Computed values

Q: What does DFT-r2SCAN give for BPO4 (space group C2221)?
A: The average volume per atom is 10 Å^3/atom.
In experiments on BPO4 (P3121), the volume is 9.48 Å³/atom (diffraction).

Task: estimate the DFT-r2SCAN result for Mg2BN2(N3) (space group R-3m, #166).
Answer: average volume per atom 12 Å^3/atom

Q: What does r²SCAN+rVV10 give for Tl2Se (space group P31m)?
A: The formation energy per atom is -0.4 eV/atom.
In experiments on Tl2Se (phase not stated), the formation enthalpy is -94.1 kJ/mol (298.15 K).

Task: estimate the r²SCAN+rVV10 result for KNaNb2O4 (space group R-3m, #166).
Answer: formation energy per atom -2.4 eV/atom

Q: What does r²SCAN+rVV10 give for Li5AuBi2 (space group I-42d, #122)?
A: The ρ is 7.25 g cm⁻³, the cohesive energy is 2.64 eV/atom and the Fermi-level density of states is 0.004 per eV per atom.

Q: What does r²SCAN+rVV10 give for SrYNI2 (space group C2/m, #12)?
A: The formation energy per atom is -1.7 eV/atom.

Q: What does DFT-r2SCAN give for SrPS3 (space group P21/c, #14)?
A: The average volume per atom is 24 Å^3/atom.

Q: What does r²SCAN+U give for MgNi2O4 (space group Imma, #74)?
A: The maximum atomic magnetic moment μ_max is 1.66 Bohr magnetons, the volume magnetization μ0M is 0.00 T and the E(lowest non-FM order) − E(FM) is -115 meV per magnetic atom.

Task: estimate the DFT-HSE06 result for ZnMoO4 (space group I-4, #82).
Answer: calculated smallest direct band-gap energy Eg,dir 6.04 eV
As measured, ZnMoO4 (wolframite, P2/c) has a band gap of 3.22 eV.

Q: What does DFT-HSE06 give for K2BiScTe4 (space group P2/c)?
A: The total magnetic moment per atom is 0.0 μB/atom.

Q: What does r²SCAN+U give for MoO(OH) (space group Cmc21, #36)?
A: The calculated smallest direct band-gap energy Eg,dir is 3.62 eV.

Q: What does DFT-r2SCAN give for CaRhSi (space group P4/nmm, #129) (NM calculation)?
A: The modulus of rigidity (G) is 53 GPa and the Young's modulus of elasticity is 129 GPa.